Computed values

barium calcium oxide BaCa2O3 in #164
functional: r²SCAN
ρ: 4.58 g/cc
decomposition energy (negative if stable): 89 meV atom⁻¹
crystal binding energy relative to isolated atoms: 5.43 eV per atom

Bi3SbS6 in R-3m
functional: r2SCAN+rVV10
bulk elastic modulus: 36 GPa

cerium zinc zirconium nitride CeZnZr3N6 in #36, (130) slab
functional: r²SCAN
surface formation energy: 1.18 J m-2

sodium mercury aluminum telluride NaHg2AlTe4 in #121
functional: r2SCAN+rVV10
calculated E_gap: 0.69 eV

cesium bismuth molybdenum oxide CsBiMo2O8 in #49, (001) slab
functional: r²SCAN
surface formation energy: 0.32 J m-2

cobalt nickel germanide CoNi3Ge4 in #6
functional: r²SCAN
shear modulus G: 74 GPa
Young's modulus: 191 GPa

niobium nickel thallium telluride Nb4Ni14TlTe2 in #139
functional: r²SCAN
net magnetic moment μ: 0.00 Bohr magnetons per atom

Cd1 Hg2 S3 Se1 Zn1 in #8
functional: QSGW with the vertex
vertex-corrected QSGW band gap: 1.51 eV
vertex-corrected QSGW direct band gap: 1.51 eV

Li2CuAl intermetallic in #216, (331) slab
functional: r²SCAN
surface formation energy: 0.97 J m-2

lithium silver telluride Li3Ag9Te2 in #147, (0001) slab
functional: r²SCAN
surface formation energy: 0.19 J m-2

InSb-IV in #63, (010) slab
functional: RPBE
surface formation energy: 0.16 J m-2

CH3NH3TlGe2Cl5F in #1
functional: r2SCAN+rVV10
net magnetic moment μ: 0.00 Bohr magnetons per atom

F2 Ge4 Se7 in #5, (001) slab
functional: HSE06, as a correction to r2SCAN+rVV10
ionisation energy (IE) of the most stable crystal face calculated with HSE06: 6.93 eV
electron affinity χ calculated with HSE06: 4.15 eV

hafnium sulfide Hf3S in #63, He at an interstitial site
functional: r²SCAN
remark: in a cell of 24 atoms
E_bind (single He interstitial): -2.75 eV
ΔV on adding one He atom: 13.7 Å³

WMoS4 in Pnma
functional: rev-vdW-DF2
calculated E_gap: 0.91 eV
measured: WMoS4 (alloy, P63/mmc): band gap = 1.4 eV (photoluminescence at ambient conditions)

In19 P15 Te6 in #157
functional: r2SCAN+rVV10
V/N: 27.8 Å³ per atom

niobium iron antimonide NbFeSb in #189
functional: r²SCAN
formation enthalpy: 0.02 eV per atom

Sc5Bi3 intermetallic in #193
functional: r2SCAN+rVV10
ρ: 7.36 g/cc
decomposition energy (negative if stable): 19 meV atom⁻¹
crystal binding energy relative to isolated atoms: 4.30 eV per atom
total DOS at the Fermi energy: 0.61 per eV per atom

B6 Ge1 Ni20 Sn2 in #225
functional: r²SCAN
shear modulus G: 78 GPa
Young's modulus: 211 GPa

Cd1 I2 Se3 in #2
functional: r²SCAN
V/N: 36.7 Å³ per atom

zirconium palladium nitride Zr9Pd8N6 in #155
functional: r²SCAN
formation enthalpy: -1.18 eV per atom

CsCu2TaTe2S2 in Ama2
functional: HSE06
calculated smallest direct band-gap energy E_g,dir: 2.29 eV

manganese carbide Mn2C in #60, (221) slab
functional: r²SCAN
vacuum work function: 3.65 eV

Al2 As1 Be1 In1 Se4 in #1
functional: r²SCAN
shear modulus G: 29 GPa
Young's modulus: 71 GPa

Cs4 Mg1 O8 Po1 Rb2 V2 in #164
functional: r²SCAN
V/N: 26.8 Å³ per atom

Br1 Ge5 Y3 in #59
functional: r2SCAN+rVV10
shear modulus G: 47 GPa
Young's modulus: 114 GPa

barium ruthenium antimonide BaRu2Sb2 in #139
functional: r²SCAN
ρ: 7.86 g/cc
decomposition energy (negative if stable): 50 meV atom⁻¹
crystal binding energy relative to isolated atoms: 4.47 eV per atom
total DOS at the Fermi energy: 0.32 per eV per atom

potassium thallium gallium telluride K2TlGaTe4 in #121
functional: r2SCAN+rVV10
net magnetic moment μ: 0.00 Bohr magnetons per atom

NaHf4Cu2Si4As2Se2Cl in I4/mmm
functional: r2SCAN+rVV10
V/N: 17.9 Å³ per atom

Ba2 Bi1 In1 S4 Se1 in #36
functional: r2SCAN+rVV10
bulk elastic modulus: 45 GPa

SrMgCdP2 in P21/c
functional: r²SCAN
calculated smallest direct band-gap energy E_g,dir: 1.59 eV

Br3 O1 Pa1 in #12, (100) slab
functional: r2SCAN+rVV10
surface formation energy: 0.11 J m-2